First-principles data

crystal; space group; lab value; method; result
Cs2KCrCl6; Fm-3m; -; HSE06 hybrid DFT; sizes of the largest moments within atomic spheres (Cr) 2.76 μB
Ca8Fe5W3O24; P-1; -; HSE06 hybrid DFT; sizes of the largest moments within atomic spheres (Fe) 3.98 μB
orthorhombic CoLi₃Na₂O₄; Pnnm, no. 58; -; HSE06 hybrid DFT; "sizes of the largest moments within atomic spheres (Co) 2.85 μB; sizes of the largest moments within atomic spheres (O) 0.21 μB"
orthorhombic NNiSr; Pnma, no. 62; -; HSE06 hybrid DFT; "sizes of the largest moments within atomic spheres (Ni) 0.80 μB; sizes of the largest moments within atomic spheres (N) 0.17 μB"
monoclinic CrO₄Ta; P2₁/c, no. 14; -; HSE06 hybrid DFT; sizes of the largest moments within atomic spheres (Cr) 2.48 μB
monoclinic Mn₅O₈Sn; C2, no. 5; -; HSE06 hybrid DFT; sizes of the largest moments within atomic spheres (Mn) 4.15 μB
monoclinic Ca₃Co₂O₁₄Si₄; Cm, no. 8; -; HSE06 hybrid DFT; "sizes of the largest moments within atomic spheres (Co) 2.95 μB; sizes of the largest moments within atomic spheres (O) 0.17 μB"
rhombohedral BiMgMn₂O₆; R3, no. 146; -; HSE06 hybrid DFT; sizes of the largest moments within atomic spheres (Mn) 3.25 μB
6H-perovskite Ba₃CeO₉Ru₂; -; -; HSE06 hybrid DFT; sizes of the largest moments within atomic spheres (Ru) 0.97 μB
monoclinic Ag₂NiO₄Rh; P2/m, no. 10; -; HSE06 hybrid DFT; "sizes of the largest moments within atomic spheres (Ni) 1.61 μB; sizes of the largest moments within atomic spheres (Rh) 0.47 μB"
triclinic La₄MgMo₂O₁₂; P-1, no. 2; -; HSE06 hybrid DFT; sizes of the largest moments within atomic spheres (Mo) 0.48 μB
rhombohedral B₂KMoO₆; R-3, no. 148; -; HSE06 hybrid DFT; sizes of the largest moments within atomic spheres (Mo) 0.54 μB
triclinic C₁₀H₁₂Cl₂CuN₄O₂; P-1, no. 2; -; HSE06 hybrid DFT; sizes of the largest moments within atomic spheres (Cu) 0.68 μB
monoclinic CuO₆Sr₂U; C2/m, no. 12; -; HSE06 hybrid DFT; sizes of the largest moments within atomic spheres (Cu) 0.74 μB
tetragonal CoMn₂O₄; P4₁, no. 76; -; HSE06 hybrid DFT; "sizes of the largest moments within atomic spheres (Mn) 4.00 μB; sizes of the largest moments within atomic spheres (Co) 2.59 μB"
orthorhombic LuMnO₃; -; ordered moment = 3.37 μB (for Mn, 8 K, neutron powder diffraction); HSE06 hybrid DFT; sizes of the largest moments within atomic spheres (Mn) 3.32 μB